C6H6ClNO2 (P21/m): calculated and measured properties

Volume: calculated: r2SCAN+rVV10 10.46 Å³/atom | measured: 11.04 Å³/atom (293 K, diffraction)